Fe2 In1 Mn1 [Fm-3m]; PET-OMat-S (machine-learned potential) (remark: not the ground state); heat of formation: 0.25 eV atom⁻¹
Ba2 Cl1 H3 [P-3m1]; DFT-PBEsol; heat of formation: -1.12 eV atom⁻¹
Co2 Ge1 Mn1 [Fm-3m], P = 2.5 GPa; HISS; calculated Eg: 0.00 eV; vs measured: Co2 Ge1 Mn1 (L21 Heusler, Fm-3m) at ambient pressure: band gap 0 eV (metallic, no gap)
Hf2CrN [Immm]; DFT (LDA); volume: 14.4 A^3/atom